DFT results

GGA-PBEsol run on Cd2O3Sr in P-3m1, No. 164 (remark: without LO-TO splitting) finished: highest zone-center phonon = 445 cm⁻¹
rVV10 run on HfMoS3Te in P3m1, No. 156, under 2 GPa pressure (remark: without LO-TO splitting) finished: highest zone-center phonon = 415 cm⁻¹
PET-OMat-S (machine-learned potential) run on CuPd2Sc in I4/mmm, No. 139 (remark: without LO-TO splitting) finished: highest zone-center phonon = 224 cm⁻¹
GGA-PBEsol run on CdO6STi in P312, No. 149 (remark: without LO-TO splitting) finished: highest zone-center phonon = 741 cm⁻¹
GGA-PBEsol run on BiO12Sc6Y in R-3, No. 148 (remark: without LO-TO splitting) finished: highest zone-center phonon = 617 cm⁻¹
r²SCAN run on PbRuTeO6 in P312 (remark: without LO-TO splitting) finished: highest zone-center phonon = 653 cm⁻¹
HSE run on CuPt2Ti in I4/mmm, No. 139 (remark: without LO-TO splitting) finished: highest zone-center phonon = 243 cm⁻¹
r²SCAN run on Hf3P4Sb2Sr3 in P-1, No. 2, with the lattice vectors of Ba3Hf3Sb2P4 (remark: without LO-TO splitting) finished: highest zone-center phonon = 294 cm⁻¹
r²SCAN run on C2Ge2Mn3Mo in P3m1, No. 156 (remark: without LO-TO splitting) finished: highest zone-center phonon = 559 cm⁻¹
r²SCAN run on InPdCu2Sn8 in I4/mmm (remark: without LO-TO splitting) finished: highest zone-center phonon = 152 cm⁻¹
HSE run on AgTa2W2 in I4/mmm, No. 139 (remark: without LO-TO splitting) finished: highest zone-center phonon = 193 cm⁻¹
PET-OMat-S (machine-learned potential) run on CGaMo2 MAX phase, +1% uniaxial deformation along [1-100] (remark: without LO-TO splitting) finished: highest zone-center phonon = 580 cm⁻¹
GGA-PBEsol run on O2SY2 in C2/c, No. 15, with the lattice vectors of Bi2O2S (remark: without LO-TO splitting) finished: highest zone-center phonon = 490 cm⁻¹
r²SCAN run on CoH6Lu in R-3m, No. 166 (remark: without LO-TO splitting) finished: highest zone-center phonon = 2080 cm⁻¹
r²SCAN run on AlAs2GaIn2Sb2 in Pm, No. 6, (001) in-plane biaxial strain of -1.5% (remark: without LO-TO splitting) finished: highest zone-center phonon = 337 cm⁻¹
r²SCAN run on Ge5SSeTe3 in Cm, No. 8 (remark: without LO-TO splitting) finished: highest zone-center phonon = 254 cm⁻¹
GGA-PBEsol run on Cu5Ti in Cmmm, No. 65, with the lattice vectors of TiPt5 (remark: without LO-TO splitting) finished: highest zone-center phonon = 177 cm⁻¹
SevenNet-0 (machine-learned potential) run on CuHg2InSe4 in I-4, No. 82, (001) in-plane biaxial strain of +1% (remark: without LO-TO splitting) finished: highest zone-center phonon = 186 cm⁻¹
PET-MAD-S 1.6 (machine-learned potential) run on AlB2-type Si2Y, +0.8% uniaxial deformation along [0001] (remark: without LO-TO splitting) finished: highest zone-center phonon = 402 cm⁻¹
r²SCAN+D3(BJ)-ATM run on zinc-blende SZn, under +4.5% shear between [110] and [001] (remark: without LO-TO splitting) finished: highest zone-center phonon = 282 cm⁻¹; vs expt.: unstrained SZn (F-43m): highest zone-centre phonon 276.9 cm⁻¹ (inelastic neutron scattering at room temperature)
rVV10 run on Sc2ZrN2 in R-3m (remark: without LO-TO splitting) finished: highest zone-center phonon = 488 cm⁻¹
GGA-PBEsol run on NiV2 in Fmmm, No. 69, +2% (010) biaxial strain, out-of-plane dimension fixed (remark: without LO-TO splitting) finished: highest zone-center phonon = 266 cm⁻¹
PET-OMAD-S (machine-learned potential) run on AuBaCaGa in R3m, No. 160 (remark: without LO-TO splitting) finished: highest zone-center phonon = 181 cm⁻¹
LDA run on IrGa2 in Fm-3m (remark: without LO-TO splitting) finished: highest zone-center phonon = 194 cm⁻¹